1. Cr2F5 (C2/c, no. 15), (110)-layered antiferromagnetic order: vdW-DF2 calculated E_g (direct) 0.581 eV
2. ZrAlB4 (Pmmm, no. 47), +1% (001) biaxial strain: PBE D(E) averaged from about 0.2 eV below to about 0.2 eV above E_F 0.174 states/eV per atom, elastic strain energy 2.627 meV atom⁻¹, average in-plane normal stress (+ tensile, − compressive) 4.491 GPa
3. Ga2Al2NSb3 (Pm, no. 6): PBEsol mean bond length between the N site and its 4 nearest neighbours 2.082 Å
4. Be2RuPt (P4/mmm, no. 123), 2 GPa: PBE volume 10.9 Å3/atom
5. TiCo2Al (P4/mmm, no. 123): rSCAN D(E) averaged from about 0.2 eV below to about 0.2 eV above E_F 0.308 states/eV per atom, average v_F 4.347 10⁵ m/s, spin polarization near the Fermi level 94.56 %, largest atomic spin magnetic moment 0.859 μB [measured: TiCo2Al (Fm-3m): ordered moment 0.35 μB (for Co)]
6. HfPtS2Te2, free-standing 2D crystal, uniaxial strain ε_yy = +2%, y in-plane and ⊥ shortest lattice vector: r²SCAN (remark: doubtful) electron affinity 4.54 eV
7. TiSi3C4 (P-4m2, no. 115): MACE-MPA-0 (machine-learned potential) (remark: without LO-TO splitting) highest-frequency Γ mode without LO–TO splitting 727 cm⁻¹
8. Ni2SnBi (P-6m2, no. 187), 16 GPa: r²SCAN a 3.878 Å, c-axis length 14.91 Å, crystallographic density D_x 11.41 g/cm³, average nearest-neighbor distance 2.502 Å, minimum first-shell distance around Sn 2.521 Å, largest Sn–ligand distance in the first coordination shell 2.567 Å
9. Li2CO3 (C2/c, no. 15): PBE minimum optical phonon frequency ω_min at the Γ point (imaginary modes negative) -166.6 cm⁻¹, average high-frequency dielectric constant 2.648, mean long-wavelength refractive index 1.627 [measured: refractive index 1.43 (monoclinic, at 589 nm, lower of two listed values)]
10. NaBeAs (F-43m, no. 216): GW (G0W0@PBEsol) calculated E_g (direct) 2.597 eV
11. NbW3 (Cmmm, no. 65), -3% (001) biaxial strain: MACE-MPA-0 (machine-learned potential) elastic strain energy 52.03 meV atom⁻¹, average in-plane normal stress (+ tensile, − compressive) -17.85 GPa
12. Na3As-type Li3P, +0.5% (11-20) biaxial strain: PBEsol elastic strain energy 0.221 meV atom⁻¹, average in-plane normal stress (+ tensile, − compressive) 0.509 GPa